First-principles data

Within HSE06 hybrid DFT, tetragonal tungsten(VI) oxide (P4/nmm) is found to have an atomic volume of 14 Å^3/atom. Experimentally, it has a volume of 13.83 Å³/atom (diffraction).